Simulation summary

formula  space group  system  theory  remark  ω_max(Γ) [cm^-1]  measured
TaTi3C4  Pm-3m  -  GGA-PBEsol  without LO-TO splitting  657  -
orthorhombic Rb3K3OSe2  Fmm2  -  r²SCAN  without LO-TO splitting  350  -
kesterite Cu2ZnSnSe4  -  (001) biaxial strain, ε = +2%  r²SCAN  without LO-TO splitting  219  unstrained Cu2ZnSnSe4 (I-4): highest zone-centre phonon = 236 cm⁻¹ (powder, Raman)
hexagonal ZrTiBSe  P-6m2  -  MACE-MPA-0 (machine-learned potential)  without LO-TO splitting  417  -
tetragonal HfTiAu2  P4mm  -  HSE  without LO-TO splitting  260  -
VSTe  P3m1  -  HSE06+D3(BJ)  doubtful; without LO-TO splitting  378  -
rhombohedral ReB2  R-3m  (10-10) biaxial strain, ε = -0.8%  r²SCAN  without LO-TO splitting  896  -
tetragonal TaPd2Al  P4/mmm  (001) biaxial strain, ε = -1%  HSE  without LO-TO splitting  297  -
cubic IrRhAgGa  F-43m  -  HSE  without LO-TO splitting  222  -
rhombohedral Ba3In4O9  R3  -  r²SCAN  without LO-TO splitting  674  -
WPt5  P-62m  +3% uniaxial strain along [1-100]  GGA-PBEsol  without LO-TO splitting  189  -
B2 PdAl  Pm-3m  (001) biaxial strain, ε = +2.4%  PET-MAD-S 1.6 (machine-learned potential)  without LO-TO splitting  230  -